Calculated properties

Compound, Space group, System, experiment, Theory, Result
NiPdSi2, "P2_1, no. 4", at 4 GPa, -, DFT (PBEsol), volume 12.4 Å³/atom
Sr2Zn3As2O2, "I4/mmm, no. 139", -, -, HSE06 hybrid DFT, calculated band gap 1.51 eV
shandite Ni3Pb2S2, -, -1% (0001) biaxial strain, -, r2SCAN meta-GGA, "energy relative to the unstrained cell 1.357 meV/atom; mean in-plane stress, positive in tension -1.116 GPa"
NaBiS2, P-6m2, -, -, DFT (PBEsol), volume 29.2 Å³/atom
ordered MoS1.5Se0.5, "P3m1, no. 156", -, -, HSE06@PBE, calculated smallest direct gap 1.964 eV
TiNb4VN6, "Pmm2, no. 25", at 8 GPa, -, LAK, density of states within about 0.4 eV of the Fermi level 0.485 states/eV per atom
SnS (tin monosulfide), "Pnma, no. 62", under uniaxial strain of -2% in the [001] direction, "SnS (orthorhombic layered, Pnma): a = 3.98, b = 4.33, c = 11.18 Å (on the paper's own axes); unstrained SnS (herzenbergite, GeS type, Pnma): density = 5.197 g/cm³ (298 K, X-ray diffraction)", DFT (PBEsol), lattice constant a 11.17 Å; lattice constant b 4.018 Å; lattice constant c 4.142 Å; density 5.388 g/cm³; mean distance to the nearest neighbour 2.621 Å; shortest distance from Sn to its first shell of neighbours 2.621 Å
Ga2AlInSb4, "Pmm2, no. 25", under uniaxial strain of +1.5% in the [010] direction, -, PET-OMat-S (machine-learned potential), volume 31.9 Å³/atom
Mn4GeS8, "F-43m, no. 216", -, -, PET-OMat-S (machine-learned potential), formation energy -0.55 eV/atom
Al3B5Ge, "Amm2, no. 38", -, -, r2SCAN+D3(BJ), calculated band gap 0.00 eV
Ta5W3, "Im-3m, no. 229", -, -, r2SCAN+rVV10, calculated band gap 0.00 eV
YbSnWO6, P4mm, -, -, PET-OMat-S (machine-learned potential), lowest optical phonon at the zone centre (negative if imaginary) -92.06 cm⁻¹
RuCoNi, "P3m1, no. 156", +1% (0001) biaxial strain, -, DFT (PBE), density of states within about 0.2 eV of the Fermi level 1.434 states/eV per atom; mean Fermi velocity 2.968 10⁵ m/s; spin polarisation near the Fermi level -19.08 %; largest spin moment on one atom 1.393 μB
ordered Hf0.5Zr0.5Si, "Pmn2_1, no. 31", -, -, r2SCAN+SOC, density of states within about 0.4 eV of the Fermi level 0.257 states/eV per atom
NaGe3, Pm-3m, -, -, PET-OMAD-S (machine-learned potential), lowest optical phonon at the zone centre (negative if imaginary) -91.60 cm⁻¹
Al4Te2SeS, "P3m1, no. 156", with the lattice vectors of Ga4Te2SeS, -, PBE+D3(BJ), mean distance to the nearest neighbour 2.519 Å; mean distance from the Al site to its 4 nearest neighbours 2.542 Å